Simulation summary

hexagonal Mo3WS8 (P-6m2), neutral tungsten interstitial (W_i), periodic cell with 48 atoms by r2SCAN (remark: doubtful: the moment doesn't fit the electron count, so bands are partly filled on this k-mesh) => computed largest Eg near the Fermi energy 0.309 eV, computed ε(lowest unoccupied) − ε(highest occupied) 0.000 eV
hexagonal TiSi2C3 (P6_3mc) by HSE06 => computed largest Eg near the Fermi energy 1.878 eV, computed ε(lowest unoccupied) − ε(highest occupied) 1.878 eV
tetragonal BNbO4 (I4_1/amd), neutral boron-site vacancy (VB), periodic cell with 36 atoms by r2SCAN (remark: doubtful: the moment doesn't fit the electron count, so bands are partly filled on this k-mesh) => computed largest Eg near the Fermi energy 2.517 eV, computed ε(lowest unoccupied) − ε(highest occupied) 0.000 eV
cadmium telluride (CdTe), neutral oxygen in an interstitial position (O_i), periodic cell with 32 atoms by PBE0 => computed largest Eg near the Fermi energy 2.079 eV, computed ε(lowest unoccupied) − ε(highest occupied) 2.079 eV; vs expt.: undoped CdTe (F-43m): band gap 1.44 eV